Computed values

Compound, Space group, Case, Method, Remark, Result, experiment
La2Pd3ZnSn4, C222, "Al-on-Sn substitution (Al_{Sn}) (site 1 of 3), substituted fraction x = 1/12", DFT-PBEsol, -, density of states within about 0.4 eV of the Fermi energy 0.437 states/eV per atom, -
YNi2CuGa4(11-20) slab, R-3m, 6.1 Å slab, DFT-r2SCAN, -, density of states within about 0.2 eV of the Fermi energy 0.409 states/eV per atom, -
Gd2V2O7, P-1, -, DFT-r2SCAN, not the ground state, largest atomic spin magnetic moment 6.766 μB, -
CrB2, R-3m, "(11-20) surface, 4.3 Å film", DFT-HSE06, doubtful: it includes the strain energy of another functional's geometry, specific surface energy 3.63 J/m², -
Sc4SbP2S, Cmmm, -, DFT-HSE06, -, mean atomic volume 19.9 A^3/atom, -
La2CoZnBi, P4/mmm, "neutral Bi-on-Co antisite defect (Bi_{Co}), 30 atoms per supercell, pure elements as reference", MACE-MPA-0 (machine-learned potential), -, defect formation enthalpy ΔHf 1.97 eV, -
BaZnAlSi2, I-4m2, -, DFT-HSE06, -, computed E_gap 0.00 eV, -
Sc4BBrCl4, C2/m, "neutral Sc vacancy (V_{Sc}) (next to 1 B and 5 Cl), 30 atoms per supercell, pure elements as reference", r²SCAN+SOC, doubtful: it includes the strain energy of another functional's geometry, defect formation enthalpy ΔHf 1.73 eV, -
HfZrGe2O8, Imm2, -, M08-HX, -, computed E_gap 7.65 eV, -
Sr2FeReO6(100) slab, I4/m, 5.5 Å slab, BLYP, doubtful: it includes the strain energy of another functional's geometry, specific surface energy 0.81 J/m², -
Sr2H3B5O11, C2, "N-on-O substitution (N_{O}) (site 6 of 6), substituted fraction x = 1/22", r²SCAN+rVV10, -, total spin moment per cell 1 μB; largest atomic spin magnetic moment 0.467 μB, -
ordered CuIn0.75Al0.25Se2, P1, -, TASK, -, computed widest DOS gap near the Fermi level EF 0.799 eV; computed HOMO-LUMO gap 0.799 eV, "CuIn0.75Al0.25Se2 (alloy, I-42d): band gap 1.2 eV (film, optical transmission)"